PBE0 gives Mg2Zn2Se3Te (space group P3m1) a calculated minimum vertical band gap of 2.320 eV.
DFT (PBEsol) predicts that Al1 Hf2 Nb1 O8 (space group I-4) (remark: doubtful: the cell is unstable against strain in DFT) has a C11 of 421.9 GPa, a C12 of 175.2 GPa, a C13 of 115.3 GPa, a C33 of 347.7 GPa and a C44 of -55.60 GPa.
MS2 predicts that Zn2SiGeSb4 (space group Pc) (remark: doubtful: it includes the strain energy of another functional's geometry) has a formation energy of 0.1 eV/atom.
HSE06@PBE gives Cd1 Hg1 S2 (space group R3m) (uniaxial strain ∥ [11-20]: +1%, transverse dimensions constant) a calculated minimum vertical band gap of 0.941 eV.
In the lab, Si0.75Ge0.25 (diamond-type random alloy, Fd-3m) shows a highest zone-centre phonon of 502 cm⁻¹ (film, 300 K, Raman scattering). GFN1-xTB (tight binding) gives Ge1 Si3 (space group Pmn2₁) (remark: without LO-TO splitting) a highest-frequency Γ mode without LO–TO splitting of 440 cm-1.
DFT (r2SCAN) gives Ag1 Cs2 F6 Y1 (space group Fm-3m) a volume of 20 Å^3/atom.
MS2 gives CrB-type yttrium monosilicide (under biaxial strain of +1.2% in the (100) plane) a DOS near EF (about ±0.2 eV) of 0.513 states/eV per atom and an average vF of 4.527 10⁵ m/s.
PET-OMat-S (machine-learned potential) gives Au2 Cu1 Sn1 (space group P3m1) a volume of 19 Å^3/atom.
DFT (PBE) predicts that Mo1 Ni1 P1 (space group P-62m) (with the lattice vectors of MnNiP) has an avg. NN distance rNN of 2.307 angstrom and a mean Mo-site bond distance (CN = 11) of 2.592 angstrom.
GLLB-SC predicts that SiO₂ (silicon dioxide) (space group C2/c) (-2.25% uniaxial strain parallel to [100]) (remark: doubtful) has a directionally averaged hole effective mass (harmonic mean) of 3.450 m₀.
DFT (PBEsol) predicts that C1 Hf3 N2 (space group P-3m1) (under biaxial strain of +0.8% in the (0001) plane) has a DOS near EF (about ±0.2 eV) of 0.274 states/eV per atom.
In the lab, TiCoSi (Pnma) shows a = 6.1 Å (powder, Guinier X-ray diffraction, on the paper's own axes). DFT (PBE) gives TiCoSi (space group Pnma) a D_calc of 5.729 g/cc, an avg. NN distance rNN of 2.394 angstrom, a lattice constant a of 6.120 angstrom, a lattice constant b of 3.709 angstrom, a c-axis lattice parameter of 6.891 angstrom and a mean Ti-site bond distance (CN = 16) of 2.872 angstrom.
DFT (r2SCAN) gives Ca3 O4 V1 (space group Pm-3m) a formation energy of -2.9 eV/atom.
DFT (PBE) gives Cd1 Hg1 Se4 Zn2 (space group P3m1) a volume of 27 Å^3/atom.
SevenNet-l3i5 (machine-learned potential) predicts that Ba2 O6 Sc1 Ta1 (space group Pmm2) has a volume of 15 Å^3/atom.
PET-OMat-S (machine-learned potential) predicts that Al1 N4 Sc2 Y1 (space group I4/mmm) has a G_Hill of 130.6 GPa, an isotropic Young's modulus in the Voigt–Reuss–Hill (VRH) scheme of 317.3 GPa, a C11 of 318.6 GPa, a C12 of 86.71 GPa, a C13 of 118.5 GPa and a C33 of 399.2 GPa.
DFT (PBEsol) predicts that TiSi (space group Cmmm) has a bulk modulus K of 144 GPa.
WC gives Hf1 N2 Zr1 (space group P4/mmm) (under biaxial strain of -0.8% in the (001) plane) a DOS near EF (about ±0.2 eV) of 0.303 states/eV per atom and an average vF of 10.20 10⁵ m/s.
DFT (PBEsol) gives C4 Nb1 Si3 (space group P3m1) (remark: without LO-TO splitting) a highest-frequency Γ mode without LO–TO splitting of 831 cm-1.
PW91 gives a free-standing 2D crystal of Ge1 S1 Se1 (with the lattice vectors of SnSSe) (remark: doubtful) a conduction band minimum below the vacuum level of 5.8 eV.
DFT (PBE) predicts that La3Sn2N3O4 (space group Immm) has a calculated band gap of 1.1 eV.
Experiment gives BaTiO3 (P4mm) at ambient pressure a highest zone-centre phonon of 515 cm⁻¹ (single crystal, Raman). DFT (PBEsol) predicts that tetragonal barium titanium oxide (space group P4mm) (under 2 GPa) (remark: without LO-TO splitting) has a highest-frequency Γ mode without LO–TO splitting of 515 cm-1.
rev-vdW-DF2 gives S2 Sn1 Zn1 (space group R3m) (under biaxial strain of +2.4% in the (0001) plane) (remark: doubtful) a mean in-plane normal stress in the tension-positive convention of 2.393 GPa.
MACE-MPA-0 (machine-learned potential) gives Hf2P (space group P-62m) (+3% biaxial strain in the (0001) plane) an E_strained − E_unstrained of 23.47 meV atom⁻¹ and a mean in-plane normal stress in the tension-positive convention of 6.701 GPa.
optB88-vdW gives Cl8 I3 Sb1 (space group P-1) (remark: doubtful) an effective mass of electrons of 2.03 m₀.
vdW-DF-C09 predicts that Ag1 Nb1 P2 (space group R-3m) has a frequency of the lowest Γ-point optical mode (negative values denote imaginary frequencies) of -31.43 cm-1.
SevenNet-0 (machine-learned potential) predicts that Al3As2Sb (space group Cm) has a frequency of the lowest Γ-point optical mode (negative values denote imaginary frequencies) of 57.05 cm-1.
PBE+D3 predicts that Al2NP (space group R3m) (+1% uniaxial strain along [11-20], other dimensions held) has an E_strained − E_unstrained of 0.872 meV atom⁻¹ and a longitudinal stress in uniaxial tension (+) or compression (−) of 1.899 GPa.
rev-vdW-DF2 predicts that Cr1 Pt1 Te4 (space group P2/m) has a minimum first-shell coordination distance d_min of Cr of 2.693 angstrom and a maximum distance from Cr to its first-shell neighbors of 2.711 angstrom.
DFT (PBE) predicts that InAlN2O8 (space group C2) has a formation energy of -0.7 eV/atom.
rev-vdW-DF2 predicts that Al7 As4 Sb3 (space group R3m) (under biaxial strain of -4.5% in the (0001) plane) has an E_strained − E_unstrained of 46.96 meV atom⁻¹ and a mean in-plane normal stress in the tension-positive convention of -6.795 GPa.
DFT (PBEsol) predicts that A15 trivanadium silicide (under 4 GPa) has a DOS near EF (about ±0.2 eV) of 1.502 states/eV per atom.